DFT results

[HSE06] orthorhombic SnSb2O5 (space group Pnma, #62): calculated direct gap Eg^dir = 2.95 eV, calculated E_gap with SO coupling = 2.27 eV
[r2SCAN+rVV10] monoclinic rubidium bismuth selenide RbBi4Se7 (space group C2/m, #12): formation energy = -0.56 eV per atom
[r2SCAN+rVV10] monoclinic copper tin telluride Cu5Sn2Te7 (space group C2, #5): ρ_calc = 6.23 g cm⁻³, decomposition energy ΔEd (compound minus competing phases) = -21 meV atom⁻¹, cohesive energy per atom = 3.38 eV per atom, total DOS at the Fermi energy = 0.28 per eV per atom
[r2SCAN] pyrochlore Y2Ti2O7 (space group Fd-3m), gap: HSE06, wavelength: 589, thickness: 500: calculated Kane parameter Ep for the transition across the lowest direct bandgap = 1.81 eV
[r2SCAN+DMFT at 600 K with a fixed double counting] VCr8 (space group I4/mmm) (remark: with mostly assumed scattering): paramagnetic-state electron thermal conductivity at 600 K from dynamical mean-field theory = 61.2 W m⁻¹ K⁻¹
[r2SCAN] orthorhombic potassium gadolinium silver sulfide KGd2AgS4 (space group Cmcm, #63): volume per atom = 24.5 Å³/atom
[r2SCAN+rVV10] Cs2Hf3Se6 (space group C2/m): current spin polarization (I_maj − I_min)/(I_maj + I_min) = 0.00 %, RMS Fermi velocity vF,rms = 5.52 10⁵ m/s, lowest Drude plasma frequency in any crystal direction = 0.64 eV, resistivity–mean free path product = 29.4 10⁻¹⁶ Ω m², resistivity–mean free path product along the most favorable axis = 19.7 10⁻¹⁶ Ω m², ρ0λ along the worst transport axis = 673.9 10⁻¹⁶ Ω m²
[HSE06] cubic calcium antimonide Ca3Sb2 (space group Ia-3, #206): formation energy = -1.09 eV per atom; vs measured: Ca3Sb2 (phase not stated): formation enthalpy -174 kcal/mol (298 K)
[r2SCAN] tetragonal ordered Ag2Te0.5S2.5(001) surface (space group I4/m, #87): vacuum work function = 4.87 eV
[r2SCAN] tetragonal calcium silver tin sulfide CaAg2SnS4 (space group P-42m, #111): net spin moment = 0.00 μB/atom
[r2SCAN] monoclinic barium ruthenium oxide Ba2Ru3O8(31-1) surface (space group C2/m, #12): E_surf = 0.80 J m-2
[r2SCAN, with independent particles] cubic intermetallic ScZrRu2 (space group Fm-3m, #225), gap: HSE06, wavelength: 365, period: 100, width: 30, height: 200: real part of the film's complex refractive index at 365 nm = 3.84, imaginary refractive index k of the film at 365 nm = 2.55
[r2SCAN] Hf4Al5 (space group I4/mmm), (101) surface: E_surf = 1.90 J m-2
[r2SCAN] ZnAlON (space group Pmc21): shear modulus = 73 GPa, Young's modulus (Y) = 190 GPa
[r2SCAN] cubic spinel Cr2CdO4: strongest IR peak position = 452 cm-1, maximum IR mode intensity = 3307 km/mol per formula unit, volume-normalized sum of all IR mode intensities = 59.16 km/mol per Å³, strongest IR peak intensity normalized to the sum of all IR intensities = 70 %, highest Γ-point phonon frequency without LO–TO splitting = 691 cm-1; vs measured: highest zone-centre phonon 647 cm⁻¹ (cubic spinel, single crystal, 290 K, Raman scattering)
[r2SCAN] monoclinic Ba5Si8O21 (space group Cc, #9), no spin: formation energy = -3.19 eV per atom
[r2SCAN+rVV10] tetragonal hafnium telluride HfTe (space group P4/nmm, #129): ħω_p,a = 2.81 eV, unscreened plasma frequency along b = 2.81 eV, plasma frequency ωp along c = 2.15 eV, largest plasma energy ħω_p along any direction = 2.81 eV
[r2SCAN, of the electrons alone, at long wavelengths] Sc2TiO5 (space group Pnma): Δn = 0.113, real part of the refractive index = 2.431
[r2SCANh] rhombohedral lanthanum protactinium sulfide LaPaS4 (space group R-3m, #166): electronic part of the relative permittivity (εel) = 7.96, lowest zone-center optical phonon frequency = 74 cm-1, highest zone-centre vibrational frequency including the LO shift = 344 cm-1
[G0W0 from r2SCAN (with r2SCAN's spin-orbit coupling added)] Bi2OS2 (space group P4/nmm): smallest direct bandgap in single-shot GW (G₀W₀) with spin–orbit effects = 0.74 eV, calculated ΔEg (direct minus fundamental, SOC-corrected G0W0) = 0.00 eV
[r2SCAN+U] cubic gadolinium nickel oxide GdNi2O4 (space group Fd-3m, #227): maximum local magnetic moment = 6.80 μB, magnetic polarization J = 1.40 T, absolute value of the spin polarization at EF = 100 %, FM stabilisation energy against the most favourable competing order = 12 meV per magnetic atom
[HSE06] orthorhombic strontium hafnium oxide Sr3Hf2O7 (space group Ccce, #68): calculated direct gap Eg^dir = 5.79 eV, calculated E_gap with SO coupling = 5.75 eV
[r2SCAN] CrB-type NbB (space group Cmcm, #63): volume per atom = 11.4 Å³/atom; vs measured: volume 11.39 Å³/atom (diffraction)
[r2SCAN] tetragonal intermetallic Mn2Rh (space group I4/mmm, #139): volume per atom = 14.1 Å³/atom